First-principles data

formula, symmetry, system, method, remark, result, measured
cubic Sc₄C₃ (110)/orthorhombic GeSe (100) junction, -, -, r2SCAN+rVV10, -, interface dipole barrier -0.19 eV, -
27R-SiC, R3m, holes, HSE06 + SOC, -, "Seebeck coefficient (1e+21 cm⁻³ doping, 900 K) 155 uV/K", -
orthorhombic AlInN₂ (110) [wurtzite (10-10)] grown on tetragonal Bi₂O₂Te (112), -, -, r2SCAN+rVV10 with HSE06 band edges, -, CBO (AlInN₂ relative to Bi₂O₂Te) 1.05 eV, -
trigonal Ba₃CdTa₂O₉ (barium cadmium tantalate), P3̄m1, "Ba-on-Cd antisite defect (BaCd), in the growth that favours it most", r2SCAN with HSE06 band edges, -, energy of defect formation with the Fermi level at the gap centre 1.51 eV, -
triclinic Li₂W₂O₇ (lithium ditungstate), P1̄, "Li-site Zn (ZnLi), site 2i at 0.14 0.5 0.77, in the growth that favours it most", r2SCAN with HSE06 band edges, further charges may be stable, energy of defect formation with the Fermi level at the gap centre -0.56 eV, -
orthorhombic NdP₃O₉ (neodymium metaphosphate), C222₁, -, DFT-r2SCAN, -, u_rms(O) along a at 298 K 0.125 Å; b-axis RMS displacement of O at 298 K 0.121 Å; √⟨u_c²⟩ of O at 298 K 0.126 Å, -
orthorhombic Cd₂GeP₄, Pnma, -, HSE06 + SOC, -, undoped thermopower S at 900 K with relaxation time inversely proportional to the DOS -18 uV/K, -
triclinic Hf₃ZrO₈, P1, "Hf-site Fe (FeHf), site 1a at 0.53 0.5 0.94, in the growth that favours it most", r2SCAN with HSE06 band edges, -, defect formation energy at the valence band maximum (q = +2) 1.35 eV; defect formation energy at the valence band maximum (q = +1) 0.52 eV; defect formation energy at the valence band maximum (q = 0) 1.78 eV; defect formation energy at the valence band maximum (q = -1) 3.25 eV; defect formation energy at the valence band maximum (q = -2) 6.95 eV; defect formation energy at the valence band maximum (q = -3) 12.28 eV, -
hcp Dy, P63/mmc, -, HSE06+D3, -, mean atomic volume 30.5 Å3/atom, volume = 31.52 Å³/atom (diffraction)
orthorhombic Y₄AuS₂, Cmcm, -, DFT-r2SCAN, -, electric field gradient V_zz at Au -22.6 ×10²¹ V/m²; electric field gradient asymmetry η at the gold nucleus 0.79; Au NQCC (absolute value) 298 MHz; highest nuclear quadrupole resonance frequency of gold 164 MHz, -
orthorhombic Lu₃Co, Pnma, -, r2SCAN + SOC, -, orbital contribution to the Co magnetic moment with spins oriented along the a axis 0.036 μB; Co orbital moment for magnetization along the b axis 0.028 μB, -
tetragonal Pt₂Au, I4/mmm, 197Au Mössbauer parameters, DFT-r2SCAN, -, Mössbauer quadrupole splitting of gold -0.18 mm/s; electric field gradient V_zz at Au -1.73 ×10²¹ V/m²; electric field gradient asymmetry η at the gold nucleus 0.00, -